Calculated properties

- MoCr3 (space group Cmmm), uniaxial [010] strain of +1%: SevenNet-l3i5 (machine-learned potential) cell volume per atom 12.9 Å^3/atom
- Ag2ZnGeS4 (space group I-42m): r2SCAN meta-GGA cell volume per atom 21.4 Å^3/atom
- InGaNAs (space group Pmm2): DFT (PBE) cell volume per atom 19.4 Å^3/atom
- ordered Cu2S0.5Se0.5 (space group Amm2): DFT (PBE) cell volume per atom 17.9 Å^3/atom
- TiCrPt4 (space group P63/mmc): DFT (PBE) cell volume per atom 16.7 Å^3/atom
- YCu4Al8 (space group I4/mmm), (100) biaxial strain, ε = +1%: SevenNet-l3i5 (machine-learned potential) cell volume per atom 15.5 Å^3/atom
- delafossite ScCuO2 (space group R-3m): CHGNet 0.3.0 (machine-learned potential) cell volume per atom 13.0 Å^3/atom; vs experiment: volume = 12.75 Å³/atom (diffraction)
- SbSeI (space group Pnma), +1% uniaxial strain along [100]: PET-OMAD-S+D3(BJ) (machine-learned potential) cell volume per atom 28.2 Å^3/atom; vs experiment: unstrained SbSeI (Pnma): volume = 31.15 Å³/atom (diffraction)
- Sc5Al2N7 (space group R-3m), uniaxial [11-20] strain of +1.5%: DFT (PBE) cell volume per atom 10.7 Å^3/atom
- Cs3KAg2Sb2 (space group Pm), -3% biaxial strain in the (001) plane: DFT (PBE) cell volume per atom 41.1 Å^3/atom
- AgCu6In5 (space group P3m1), pressure: 8 GPa: DFT (PBEsol) cell volume per atom 15.9 Å^3/atom
- Na2LiSbO4 (space group P-6m2), (0001) biaxial strain, ε = +0.5%: MACE-MPA-0 (machine-learned potential) cell volume per atom 13.5 Å^3/atom
- rock-salt magnesia, (001) biaxial strain, ε = -2.4%: rigid-ion Morse (force field) cell volume per atom 9.2 Å^3/atom; vs experiment: unstrained MgO (Fm-3m): volume = 9.33 Å³/atom (diffraction)
- beta-nickel monoaluminide, pressure: 10 GPa: EAM (force field) cell volume per atom 10.8 Å^3/atom; vs experiment: NiAl (Pm-3m) at ambient pressure: volume = 11.96 Å³/atom (diffraction)
- SiPS3 (space group Pc): rVV10 cell volume per atom 23.2 Å^3/atom
- wurtzite carborundum, uniaxial [0001] strain of +0.5%: GFN1-xTB (tight binding) cell volume per atom 11.4 Å^3/atom; vs experiment: unstrained SiC (P63mc): volume = 10.34 Å³/atom (diffraction)
- SrTiO3 (space group P4mm): DFT (PBEsol) cell volume per atom 11.8 Å^3/atom; vs experiment: SrTiO3 (Pm-3m): volume = 11.91 Å³/atom (diffraction)
- Sr2TiCoO6 (space group P4/mmm), +4.5% uniaxial strain along [001]: DFT (PBEsol) cell volume per atom 11.4 Å^3/atom
- CdCu3O4 (space group Pm): revTPSS cell volume per atom 12.1 Å^3/atom
- SnCdO2 (space group P4mm): PBE+D3(BJ) cell volume per atom 17.0 Å^3/atom
- Ca2NiIn2O6 (space group I4/mmm): PBE+U cell volume per atom 13.5 Å^3/atom
- GaAl2As3 (space group Imm2), -1.2% uniaxial strain along [100]: GFN1-xTB (tight binding) cell volume per atom 22.3 Å^3/atom
- CsLiTa2O6 (space group R3m): MACE-MPA-0 (machine-learned potential) cell volume per atom 13.8 Å^3/atom
- cubic GeTe (space group Fm-3m): r2SCAN meta-GGA cell volume per atom 26.6 Å^3/atom; vs experiment: volume = 26.81 Å³/atom (diffraction)
- Sn4CuAu3 (space group P-3m1), -2% biaxial strain in the (0001) plane: DFT (PBE) cell volume per atom 22.1 Å^3/atom
- NiPt (space group P-3m1): EAM (force field) cell volume per atom 12.9 Å^3/atom
- hexagonal close-packed metallic lithium, (11-20) biaxial strain, ε = +3.6%: PBE+D3 cell volume per atom 19.8 Å^3/atom; vs experiment: unstrained Li (P63/mmc): volume = 21.34 Å³/atom (78 K, diffraction)
- TaMoCo6 (space group P-6m2): r2SCAN meta-GGA cell volume per atom 11.4 Å^3/atom
- Ta2Al3 (space group P4/m): r2SCAN meta-GGA cell volume per atom 16.2 Å^3/atom
- RuTiO4 (space group Cmmm): r2SCAN meta-GGA (remark: doubtful) cell volume per atom 10.6 Å^3/atom
- NbAl (space group Cmme): DFT (PBEsol) (remark: doubtful: it relaxed to a cell whose proportions differ from the given one's by over 8%) cell volume per atom 16.7 Å^3/atom
- barium titanium oxide (BaTiO3) (space group Amm2), (001) biaxial strain, ε = -0.8%: DFT (PBEsol) cell volume per atom 12.7 Å^3/atom; vs experiment: unstrained BaTiO3 (Amm2): volume = 12.87 Å³/atom (diffraction)